Computed values

* trigonal SnGe2SeTe2 in P-3m1, +3% biaxial strain in the (11-20) plane, other dimensions held: DFT (PBEsol) calculated VBM–CBM gap 0.00 eV
* TiAu2 in I4/mmm, +1.5% biaxial strain in the (110) plane, other dimensions held: MACE-MPA-0 (machine-learned potential) E_strain 10.08 meV/atom, average in-plane stress (tensile positive) 5.962 GPa
* trigonal GaSc2F9 in P-3m1, -3.6% uniaxial strain along [0001], other dimensions held: r2SCAN meta-GGA σ_uniaxial (tensile > 0) -5.206 GPa
* cubic MnCr4AgSe8 in F-43m: DFT (PBEsol) lattice parameter a 10.49 angstrom, crystal density 5.760 g/cm3, average nearest-neighbor distance ⟨dNN⟩ 2.468 angstrom, shortest Ag–neighbor distance in the first coordination shell 2.514 angstrom, distance from silver to the furthest atom in its first coordination sphere 2.514 angstrom
* B2 PtAl in Pm-3m: DFT (PBEsol) average vF 10.06 10⁵ m/s
* 3R-InAgO2: SevenNet-l3i5 (machine-learned potential) V/N 15.5 Å³/atom; vs measured: volume 14.63 Å³/atom (diffraction)
* trigonal ZrNbSTe3 in P3m1: rVV10 density of electronic states g(E) within roughly 0.2 eV on either side of the Fermi level 0.766 states/eV per atom
* tetragonal Ti3Ca4O10 in I4/mmm, at 10 GPa: rigid-ion Morse (force field) V/N 11.2 Å³/atom
* Rb2ZnCdAs2 in P-4m2: HSE06 hybrid DFT calculated VBM–CBM gap 0.68 eV
* orthorhombic CuAgPtCo in Pmm2: HSE06 hybrid DFT density of electronic states g(E) within roughly 0.2 eV on either side of the Fermi level 0.321 states/eV per atom, electron spin polarization in an energy window around EF -26.79 %, modulus of rigidity (Hill average) 36.24 GPa, Hill-averaged Young's modulus 100.1 GPa, largest local spin magnetic moment μ_spin 2.442 Bohr magnetons, Hill-averaged Poisson ratio 0.381
* monoclinic RuRb4O4 in C2/m, on the lattice of Cs4RuO4: r2SCAN meta-GGA conduction-band effective mass 5.37 m_0
* In3AlSbP2As in Ima2: PBE0 calculated VBM–CBM gap 1.40 eV
* Ta4Mo3 in R3m: PET-OMAD-S (machine-learned potential) B0 212 GPa
* Mg6TiO8 in Fm-3m: r2SCAN meta-GGA (remark: without LO-TO splitting) highest optical phonon frequency at Γ 671 cm^-1
* C3Br3N3 in C2/c: DFT-LDA directional harmonic mean hole mass ⟨1/mh*⟩⁻¹ 1.740 m_0
* WPt7 in I4/mmm: DFT-LDA (remark: doubtful: it includes the strain energy of another functional's geometry) heat of formation -0.15 eV per atom
* Mg2Cd4Se5S in P1: r2SCAN meta-GGA conduction-band effective mass 0.15 m_0
* trigonal TiSTe in P3m1, +3.6% biaxial strain in the (0001) plane: HSE03 (remark: doubtful: the gap is so narrow that the bands may be crossed or inverted) calculated VBM–CBM gap 0.12 eV
* monoclinic Sn2NbTe3SSe2 in Cm: HSE12s+SOC calculated VBM–CBM gap 0.00 eV
* trigonal HfWS2Te2 in P-3m1, -0.5% biaxial strain in the (0001) plane: HSE06+D3(BJ) calculated VBM–CBM gap 0.00 eV
* CdPb2Br6 in R-3m: HSE06 hybrid DFT conduction-band effective mass 0.38 m_0
* orthorhombic SnAlLiSc in Pmmm: HSE12s minimum optical phonon frequency ω_min at the Γ point (imaginary modes negative) 139.5 cm^-1
* pyrite-type PdSe2, +3.6% shear strain between [110] and [001]: mBEEF E_strain 2.329 meV/atom, shear stress σs 1.013 GPa
* Pb7SnS6Se2 in P2/m: r2SCAN meta-GGA heat of formation -0.63 eV per atom
* orthorhombic NiCo2Fe5 in Cmm2, -2% uniaxial strain along [100]: EAM (force field) V/N 11.5 Å³/atom
* Ba3Ag3AuIn2 in Cm, -1% biaxial strain in the (100) plane: PET-OMat-S (machine-learned potential) E_strain 1.098 meV/atom, average in-plane stress (tensile positive) -0.556 GPa
* YAgAl in P-6m2: r2SCAN meta-GGA B0 79 GPa
* C18H8N4O2 in C2/m, at 1 GPa: HSE06+D3 V/N 9.3 Å³/atom; vs measured: C18H8N4O2 (C2/m) at ambient pressure: volume 10.04 Å³/atom (296 K, diffraction)
* orthorhombic NiIrCoTa in Pmmm: DFT-LDA V/N 12.5 Å³/atom
* triclinic Nb2PbO2F8 in P-1: r2SCAN+rVV10 (remark: doubtful) conduction-band effective mass 4.13 m_0
* monoclinic Zn2CdMgO4 in Pm: r2SCAN meta-GGA (remark: doubtful: it includes the strain energy of another functional's geometry) heat of formation -1.83 eV per atom
* C8H10ClNO in P-1: mTASK calculated VBM–CBM gap 3.87 eV